{"formula": "Ca2Ir2Al7Cd", "sg": "P2/m", "xc": "PET-MAD-S 1.6 (machine-learned potential)", "remark": "without LO-TO splitting", "top optical phonon [cm⁻¹]": 464}
{"formula": "In₂AlB₂N₅", "sg": "Cm", "xc": "PET-MAD-S 1.6 (machine-learned potential)", "remark": "without LO-TO splitting", "top optical phonon [cm⁻¹]": 1048}
{"formula": "Fe₂MnB₂", "sg": "P4/mbm", "xc": "LDA", "remark": "without LO-TO splitting", "top optical phonon [cm⁻¹]": 703}
{"formula": "HfZrAg", "sg": "I4mm", "xc": "MACE-MPA-0 (machine-learned potential)", "remark": "without LO-TO splitting", "top optical phonon [cm⁻¹]": 172}
{"formula": "ZrIr₂Au", "sg": "P4/mmm", "xc": "PET-OMAD-S (machine-learned potential)", "remark": "without LO-TO splitting", "top optical phonon [cm⁻¹]": 196}
{"formula": "MgCu2-type HfMo₂", "xc": "r2SCAN", "remark": "without LO-TO splitting", "top optical phonon [cm⁻¹]": 334}
{"formula": "C₄H₈N₂OS", "sg": "P2₁/c", "xc": "PET-OMAD-S+D3(BJ) (machine-learned potential)", "remark": "doubtful: it relaxed to a cell whose proportions differ from the given one's by over 8%; without LO-TO splitting", "top optical phonon [cm⁻¹]": 3317}
{"formula": "Cu₂CrGeSe₄", "sg": "Pmn2₁", "xc": "MACE-MPA-0 (machine-learned potential)", "remark": "without LO-TO splitting", "top optical phonon [cm⁻¹]": 227}
{"formula": "Sc₅PdGa₄", "sg": "P4/mmm", "xc": "HSE06", "remark": "without LO-TO splitting", "top optical phonon [cm⁻¹]": 262}
{"formula": "Pd3Ta2S8", "sg": "P-3m1", "xc": "PET-OMat-S+D3(BJ) (machine-learned potential)", "remark": "without LO-TO splitting", "top optical phonon [cm⁻¹]": 467}
{"formula": "Lu4BiSbS4", "sg": "P4/mmm", "xc": "MACE-MPA-0 (machine-learned potential)", "remark": "doubtful: it relaxed to a cell whose proportions differ from the given one's by over 8%; without LO-TO splitting", "top optical phonon [cm⁻¹]": 298}
{"formula": "Al5P2AsSb2", "sg": "I-4m2", "xc": "PET-OMAD-S+D3(BJ) (machine-learned potential)", "remark": "without LO-TO splitting", "top optical phonon [cm⁻¹]": 424}
{"formula": "Ag₂Cu₃", "sg": "I4/mmm", "xc": "EAM (force field)", "remark": "without LO-TO splitting", "top optical phonon [cm⁻¹]": 214}
{"formula": "TaTiCo₆", "sg": "Pmm2", "xc": "PBEsol", "remark": "without LO-TO splitting", "top optical phonon [cm⁻¹]": 276}
{"formula": "In₂TeSe", "sg": "P3m1", "xc": "BEEF-vdW", "remark": "without LO-TO splitting", "top optical phonon [cm⁻¹]": 196}
{"formula": "Hf₅C₄N", "sg": "Immm", "xc": "MACE-MPA-0 (machine-learned potential)", "remark": "without LO-TO splitting", "top optical phonon [cm⁻¹]": 639}
{"formula": "COS", "sg": "R3m", "case": "at 3 GPa", "xc": "optB88-vdW", "remark": "without LO-TO splitting", "top optical phonon [cm⁻¹]": 1949, "observed": "COS (R3m): highest zone-centre phonon = 2004 cm⁻¹ (film, 65 K, infrared transmission at normal incidence)"}
{"formula": "KGaGeO₄", "sg": "I4̄", "xc": "MACE-MPA-0 (machine-learned potential)", "remark": "without LO-TO splitting", "top optical phonon [cm⁻¹]": 813}
{"formula": "SrRhO₃", "sg": "P6₃/mmc", "xc": "PBEsol", "remark": "without LO-TO splitting", "top optical phonon [cm⁻¹]": 645}
{"formula": "Na₃SiTe₃", "sg": "C2/m", "xc": "SevenNet-0 (machine-learned potential)", "remark": "without LO-TO splitting", "top optical phonon [cm⁻¹]": 423}
{"formula": "ReNiZn₄Cd₂", "sg": "P4/mmm", "xc": "MACE-MPA-0 (machine-learned potential)", "remark": "without LO-TO splitting", "top optical phonon [cm⁻¹]": 195}
{"formula": "VFe₅", "sg": "Cmmm", "xc": "PET-OMat-S (machine-learned potential)", "remark": "without LO-TO splitting", "top optical phonon [cm⁻¹]": 307}
{"formula": "AuAlS₂", "sg": "R3m", "xc": "LDA", "remark": "without LO-TO splitting", "top optical phonon [cm⁻¹]": 467}
{"formula": "CuBiO₂", "sg": "P2₁/m", "xc": "PBEsol", "remark": "without LO-TO splitting", "top optical phonon [cm⁻¹]": 634}